First-principles data

C49 HfSi2 (Cmcm), at 16 GPa by r2SCAN meta-GGA => mean atomic volume 14.6 Å³ per atom; vs experiment: HfSi2 (Cmcm) at ambient pressure: volume 16.23 Å³/atom (diffraction)